Calculated properties

When In2O3 (R-3c) is measured, the volume is 12.61 Å³/atom (diffraction). corundum-type indium(III) oxide was studied in PBEsol, where its cell volume per atom equals 12.8 A^3/atom.
Experimentally, bulk Al2O3 (θ, C2/m) has a band gap of 7.4 eV. a (001)-oriented theta-aluminum oxide surface (No. 12) (d_slab = 21.9 Å) was studied in HSE06@PBE, where its calculated energy band gap equals 4.71 eV.
Within PBE, the (010) surface of Ga3As2Sb (Imm2) (12.6 Å film) is found to have a surface energy σ of 0.56 J/m2.
Substitutional Ga on the P site in InPt5P (No. 123) (1 out of 4) was studied in PET-MAD-S 1.6 (machine-learned potential), where its ΔE_sub equals 0.12 eV.
Within vdW-DF2, a (100)-oriented WGeSi surface (No. 65) (d_slab = 7.0 Å) is found to have a calculated energy band gap of 0.00 eV.
Within LDA (VWN), TaRu3 (Pm-3m) is found to have an electronic density of states near the Fermi level (within about 0.4 eV) of 1.112 states/eV per atom.
NbGaSi2 (No. 4) was studied in PBE, where its calculated energy band gap equals 0.00 eV.
Substitutional B on the N site in Zr4C3N (No. 166) (1 out of 4) was studied in PBE, where its electronic density of states near the Fermi level (within about 0.4 eV) equals 0.169 states/eV per atom.
Within PW91, a (10-10)-oriented NiFe2 surface (No. 164) (d_slab = 10.1 Å) is found to have a workfunction of 3.90 eV.
Within r2SCAN, a (11-20) surface slab of NiCoSi4 (t_film ≈ 9 Å, surface ∥ parent {110}_cubic, outermost Co → Pt) is found to have an electronic density of states near the Fermi level (within about 0.2 eV) of 0.246 states/eV per atom.
Substitutional N on the O site in ZrHfCO (No. 160) (1 out of 7) was studied in PBEsol, where its a-axis lattice constant equals 3.240 Å, its cell parameter along the c axis equals 16.04 Å, its average distance from the dopant site to its 6 nearest neighbors equals 2.305 Å and its relative variation of the volume per atom equals -0.135 %.
Within r2SCAN, HfZrTi2Ge4Si4 (C2) is found to have a cell volume per atom of 16.0 A^3/atom.
Within PBE, cubic rubidium hexafluorogermanate (No. 225) is found to have a static relative permittivity of 6.1.
Measurements on AlNi3 (Pm-3m) find a bulk modulus of 173.9 GPa (L1_2). gamma′-AlNi3 (Pm-3m) was studied in PBE, where its bulk modulus equals 180 GPa.
Within LAK, Ag4B3C (No. 187) (remark: doubtful: it includes the strain energy of another functional's geometry) is found to have a formation energy referenced to the P63/mmc phases of AgB and AgC of -27.21 meV/atom.
Within PET-OMat-S (machine-learned potential), ordered PbS0.5Se0.25Te0.25 (No. 12) (remark: without LO-TO splitting) is found to have a top zone-centre optical mode of 175 cm⁻¹.
A neutral Rb vacancy (next to 4 Br and 2 I) in ordered RbBr0.5I0.5 (No. 123) (32-atom simulation cell) was studied in PBEsol, where its mean outward relaxation of the nearest neighbours around the defect equals 0.139 Å and its maximum change in position of a host atom equals 0.217 Å.
Within LDA, ordered Sn0.5Si0.25Ge0.25O2 (No. 71) is found to have an electron band mass of 0.25 m₀.
Within rev-vdW-DF2, a neutral Te vacancy (site 4 of 4) in MoSeTe (No. 8) (24-atom simulation cell) is found to have a calculated energy separation between the highest filled and lowest empty states of 0.000 eV.
Within LDA, a neutral Ge vacancy in phenacite-type germanium(IV) nitride (28-atom simulation cell) is found to have a mean outward relaxation of the nearest neighbours around the defect of 0.008 Å and a maximum change in position of a host atom of 0.200 Å.
In2Ga2P3As (Amm2) was studied in PBE, where its electron band mass equals 0.04 m₀.
ordered In0.25Al0.75N (No. 8) was studied in HSE06@PBE, where its calculated Eg^dir equals 3.483 eV.
When SiO2 (amorphous) is measured, the mean surface energy is 0.27 J/m² (surface enthalpy). The (110) surface plane of stishovite (silicon dioxide) (d_slab = 8.9 Å) was studied in PBEsol, where its surface energy σ equals 1.43 J/m2.
Substitutional Ga on the Mn site in MnS (manganese(II) sulfide) (No. 166) (1 out of 14) was studied in r2SCAN, where its total spin moment per cell equals 4.001 μ_B and its maximum local spin moment equals 4.344 μ_B.
Within r2SCAN, a (001)-oriented B20 nickel monosilicide surface (d_slab = 9.0 Å) is found to have an electronic density of states near the Fermi level (within about 0.2 eV) of 0.305 states/eV per atom.
Within PBE, a (010)-oriented Mo5Nb surface (No. 65) (d_slab = 20.0 Å) is found to have a workfunction of 4.23 eV.
A sheet of Cr2I2ClBr3 was studied in r2SCAN (remark: doubtful), where its E_vac − E_VBM equals 6.75 eV.
Within PBEsol, a (11-20)-oriented Hg2AsI surface (No. 160) (d_slab = 9.0 Å) is found to have an electron affinity of 3.92 eV.
When ZrSi (Cmcm) is measured, the volume is 17.49 Å³/atom (diffraction). β-ZrSi (Cmcm) was studied in PBEsol, where its cell volume per atom equals 17.3 A^3/atom.
Substitutional Sc on the vanadium site in a sheet of V2CO2 (1 out of 8) was studied in PBEsol (remark: doubtful), where its workfunction equals 5.33 eV.
The (100) surface of TiNbO4 (Cmmm) (13.2 Å film) was studied in SevenNet-0 (machine-learned potential), where its surface energy σ equals 0.79 J/m2.
A neutral Ti vacancy in ordered Zr0.5Ti0.5N (No. 166) (28-atom host supercell, chemical potentials taken from the elemental phases) was studied in LDA, where its E_f equals 3.85 eV.